Within DFT-PBEsol, CoPt2Ni [Pmmm] (-1.5% biaxial strain in the (001) plane) is found to have a N(E) within ~0.2 eV of EF of 1.112 states/eV per atom, a mean Fermi velocity ⟨vF⟩ of 3.253 10⁵ m/s, a degree of spin polarisation around EF of -50.22 %, a largest single-site spin moment (m_max) of 1.970 μB, a strain energy per atom of 9.800 meV/atom and a mean in-plane stress (negative in compression) of -7.481 GPa.
Mn5CaSr4O15 [No. 10] was studied in PBE+U, where its lattice parameter a equals 8.571 angstrom, its lattice parameter b equals 3.916 angstrom, its c-axis lattice parameter equals 8.586 angstrom and its angle β between the conventional lattice vectors a and c equals 90.10 deg.
Within PET-MAD-S 1.6 (machine-learned potential), CaSi2 [No. 139] is found to have a ΔE relative to R-3m (form 1) of 292.2 meV/atom.
FeRuSi4 [No. 123] was studied in PET-OMat-S (machine-learned potential), where its mean atomic volume equals 14 Å3/atom.
TaTiC2 [No. 59] was studied in DFT-PBEsol, where its minimum optical phonon frequency ω_min at the Γ point (imaginary modes negative) equals 132.0 cm⁻¹.
Within HSE06@PBE, Li5AuCl6 [C2/m] is found to have a calculated Eg of 4.4 eV.
BiCs2AsO4 [No. 5] was studied in PBE+U (remark: doubtful), where its mh* (harmonic average over directions) equals 3.519 m₀.
In2GaAs3 [P3m1] was studied in DFT-HSE06, where its calculated Eg equals 0.4 eV.
Fe2Co3Pt [Cmmm] was studied in DFT-PBEsol, where its N(E) within ~0.2 eV of EF equals 0.864 states/eV per atom, its degree of spin polarisation around EF equals -63.79 % and its largest single-site spin moment (m_max) equals 2.728 μB.
RuAsP [No. 31] ([001] axis strained uniaxially by -1.5%) was studied in PET-MAD-S 1.6+D3(BJ) (machine-learned potential), where its minimum optical phonon frequency ω_min at the Γ point (imaginary modes negative) equals 127.6 cm⁻¹.
Measurements on FeS (P4/nmm) find a volume of 17.03 Å³/atom (298 K, diffraction). Within DFT (LDA), FeS [No. 129] is found to have a mean atomic volume of 15 Å3/atom.
Within rigid-ion Morse (force field), ilmenite SnMgO3 (-1.5% equibiaxial strain in (0001)) is found to have a strain energy per atom of 5.594 meV/atom and a mean in-plane stress (negative in compression) of -5.296 GPa.